Computed values

r²SCAN gives In2Ga3AsSb4 (space group Imm2) a formation energy of -0.24 eV/atom. PBEsol gives RhVGe (space group F-43m) (remark: doubtful) a mean electronic relative permittivity of 32.07, a mean lattice thermal conductivity at 300 K of 27.55 W/(m K), a mean lattice thermal conductivity at 300 K with a single isotope of each element of 28.52 W/(m K) and a long-wavelength refractive index (mean over directions) of 5.663. PBEsol gives TlAu2Y (space group Fm-3m) a volume of 21.0 Å³/atom. PBEsol gives Ag2PbBr4 (space group C2/m) a hole mass (harmonic mean over directions) of 1.637 m_e. r²SCAN gives Nb2TaP3 (space group Imm2) a volume of 15.9 Å³/atom. r²SCAN gives Al4NP2As (space group P-4m2) a mean electron effective mass of 0.24 m_e. GW (G0W0@r²SCAN) gives calcium metaniobate (CaNb2O6) (space group C2/m) a calculated smallest direct gap of 5.700 eV. rVV10 predicts that WMoTeS2Se (space group Pm) (remark: doubtful: it relaxed to a cell whose proportions differ from the given one's by over 8%) has a mean electron effective mass of 0.65 m_e. PBEsol predicts that BiTaO5 (space group C2/c) has a volume of 17.2 Å³/atom. PBEsol predicts that GaAl4P4As (space group R3m) has a hole mass (harmonic mean over directions) of 0.329 m_e, a shear modulus (Hill average) of 45.48 GPa, a Young's modulus (Hill average) of 115.4 GPa, an elastic constant C11 of 152.6 GPa and an elastic constant C12 of 53.02 GPa. MACE-MPA-0 (machine-learned potential) predicts that HgYO6I (space group P312) has a shear modulus (Hill average) of 44.13 GPa, a Young's modulus (Hill average) of 118.0 GPa, an elastic constant C11 of 193.6 GPa, an elastic constant C12 of 122.9 GPa, an elastic constant C13 of 78.69 GPa and an elastic constant C33 of 159.8 GPa. Measurements on Al2PtLi (Fm-3m) find a volume of 13.44 Å³/atom (diffraction). PBEsol gives Al2PtLi (space group Fm-3m) a volume of 13.8 Å³/atom. r²SCAN gives AlIr2ZrY (space group I-4m2) (+2.4% strain along [001], no Poisson relaxation) a mean distance to the nearest neighbour of 2.759 Å, a shortest distance from Al to its first shell of neighbours of 2.651 Å and a longest distance from Al to its first shell of neighbours of 2.921 Å. PBEsol predicts that LuInRb2S4 (space group P2/m) (at the lattice parameters of Rb2InScS4) has a static dielectric constant of 12.7. PBEsol predicts that Zn2GeSiP4 (space group I-4) has a volume of 19.2 Å³/atom. r²SCAN+D3(BJ) predicts that As2Sb2SeSTe4 (space group P2/m) has a lowest optical phonon at the zone centre (negative if imaginary) of 42.59 cm⁻¹.